compound  symmetry  case  lab value  method  remark  result
YKS2  R-3m  -  -  PET-MAD-S 1.6+D3(BJ) (machine-learned potential)  -  shear modulus (Hill average) 32.74 GPa; Young's modulus (Hill average) 80.11 GPa; elastic constant C11 101.0 GPa; elastic constant C12 23.82 GPa; elastic constant C13 26.85 GPa; elastic constant C33 79.52 GPa
tetragonal BaTiO3  P4mm  -  volume = 12.86 Å³/atom (diffraction)  DFT-PBEsol  -  volume 12.7 Å³ per atom
SiGe5N8  Pm  under uniaxial strain of +1.5% in the [001] direction  -  DFT-PBEsol  -  volume 12.1 Å³ per atom
Si7Ge4Sn3  Cm  +3.6% biaxial strain in the (010) plane, other dimensions held  -  PET-OMat-S (machine-learned potential)  -  energy relative to the unstrained cell 27.60 meV/atom; mean in-plane stress, positive in tension 4.678 GPa
ScInN2  P4/mmm  -  -  DFT-PBE  doubtful  hole mass (harmonic mean over directions) 0.510 m_e
ZnC2Se2  Pc  -  -  PBE+SOC  -  theoretical band gap 0.00 eV
Ga3AlAs4  I-42m  +3% uniaxial strain along [100]  -  DFT-PBEsol  -  hole mass (harmonic mean over directions) 0.095 m_e; energy relative to the unstrained cell 4.919 meV/atom; uniaxial stress, positive in tension 2.377 GPa
Ge6O  P-31c  -  -  DFT-PBEsol  -  density of states within about 0.4 eV of the Fermi level 0.423 states/eV per atom
Li6SbBi  R-3m  biaxially strained by +1% in the (0001) plane  -  DFT-r2SCAN  -  lattice constant a 4.719 Å; lattice constant c 22.89 Å; density 4.202 g/cm³; mean distance to the nearest neighbour 2.843 Å; strain normal to the (0001) plane 0.056 %
tetragonal NaNbO3  P4/mbm  +1% biaxial strain in the (100) plane  unstrained NaNbO3 (Pbcm): smallest direct gap = 4.45 eV (295 K, spectroscopic ellipsometry)  GLLB-SC  -  theoretical smallest direct gap 4.072 eV
cuprite dicopper oxide  -  under uniaxial strain of +1.5% in the [111] direction  -  DFT-PBE  -  lowest optical phonon at the zone centre (negative if imaginary) 65.37 cm⁻¹
tetragonal pentamolybdenum trisilicide  -  biaxially strained by +4.5% in the (110) plane  -  DFT-PBEsol  -  strain normal to the (110) plane -3.002 %
Al3CuCo2W2  Pmmm  biaxially strained by -0.75% in the (100) plane  -  EAM (force field)  doubtful: it relaxed to a cell whose proportions differ from the given one's by over 8%  energy relative to the unstrained cell 0.543 meV/atom; mean in-plane stress, positive in tension -0.805 GPa
SnGeTe2  Cm  +3.6% shear strain between [001] and [010]  -  MACE-MPA-0 (machine-learned potential)  -  energy relative to the unstrained cell 2.571 meV/atom; shear stress 0.739 GPa
Pd2Si (dipalladium silicide)  Pnnm  -  Pd2Si (P-62m): formation enthalpy = -240 kJ/mol, or -0.828 eV/atom (298 K)  DFT-r2SCAN  -  formation energy -0.41 eV per atom
Ba2LaCu3O7  Pmmm  +1% biaxial strain in the (001) plane  Ba2LaCu3O7 (La-123 structure, Pmmm): a = 3.923, c = 11.782 Å (X-ray diffraction, on the paper's own axes)  DFT-PBEsol  -  lattice constant a 3.908 Å; lattice constant b 3.955 Å; lattice constant c 11.57 Å; density 6.650 g/cm³; mean distance to the nearest neighbour 2.113 Å; shortest distance from Cu to its first shell of neighbours 1.848 Å
Sn2As2O7  P21/c  -  -  MACE-MPA-0 (machine-learned potential)  -  volume 17.7 Å³ per atom
Ge2SSe3  C2  biaxially strained by +2% in the (100) plane  -  revPBE  -  volume 31.0 Å³ per atom
Pb4SSeTe2  Pmm2  -  -  DFT-PBE  -  volume 32.0 Å³ per atom
SnGeSi  Cm  -1.6% biaxial strain in the (001) plane  -  MACE-MPA-0 (machine-learned potential)  -  energy relative to the unstrained cell 3.802 meV/atom; mean in-plane stress, positive in tension -1.488 GPa
GaScN2  Fd-3m  -  -  DFT-PBEsol  -  formation energy -1.10 eV per atom
PCoO3  P4mm  at 5 GPa  -  DFT-PBE  -  volume 10.1 Å³ per atom
WTiCV  R3m  -  -  PBE+rVV10L  doubtful: it includes the strain energy of another functional's geometry  formation energy -0.20 eV per atom
B1 carborundum  -  -  SiC (phase not stated): formation enthalpy = -65.3 kJ/mol (298 K)  DFT-PBEsol  -  formation energy 0.39 eV per atom